Q: What does rSCAN give for Al3In (space group I4/mmm)?
A: The volume is 18.5 Å^3/atom.

Q: What does AM05 give for yttrium hexaboride (YB6) (space group Pm-3m) (pressurized to 2.5 GPa)?
A: The volume is 9.5 Å^3/atom.

Q: What does LDA give for Cu3Au-type TaIr3?
A: The volume is 14.3 Å^3/atom.
When it is measured, the volume is 14.67 Å³/atom (diffraction).

Task: estimate the SevenNet-l3i5 (machine-learned potential) result for Hf2Ge (space group I4/mcm).
Answer: volume 19.4 Å^3/atom

Q: What does GFN1-xTB (tight binding) give for silicon carbide (SiC) (space group P3m1) (uniaxially strained by -2% along [1-100])?
A: The volume is 11.4 Å^3/atom.
In experiments on unstrained SiC (24-layer polytype, R3m), the volume is 10.37 Å³/atom (diffraction).

Q: What does GGA-PBE give for zinc-blende ZnSe (space group F-43m) (at 1 GPa)?
A: The volume is 23.2 Å^3/atom.
In the lab, ZnSe (F-43m) at ambient pressure shows a volume of 22.76 Å³/atom (diffraction).

Task: estimate the PET-OMAD-S (machine-learned potential) result for MgZnSe2 (space group P3m1).
Answer: volume 24.2 Å^3/atom

Q: What does GGA-PBE give for δ-TiH2 (space group Fm-3m)?
A: The volume is 7.2 Å^3/atom.
Measurements on it find a volume of 7.42 Å³/atom (diffraction).

Task: estimate the GGA-PBE result for Mg2Si (space group Fm-3m) (-1.5% uniaxial strain along [110]).
Answer: volume 21.2 Å^3/atom
As measured, unstrained Mg2Si (Fm-3m) has a volume of 21.34 Å³/atom (diffraction).

Task: estimate the GGA-PBE result for zinc-blende cadmium selenide (space group F-43m) (biaxial ε∥ = +1%, (001) plane).
Answer: volume 29.5 Å^3/atom
Measurements on unstrained CdSe (P63mc) find a volume of 28.05 Å³/atom (diffraction).

Task: estimate the RPBE result for Al2BN3 (space group I-4m2).
Answer: volume 9.1 Å^3/atom

Task: estimate the LDA result for antifluorite disodium sulfide (space group Fm-3m) (biaxial ε∥ = -2%, (001) plane).
Answer: volume 21.4 Å^3/atom
In experiments on unstrained Na2S (Fm-3m), the volume is 23.39 Å³/atom (diffraction).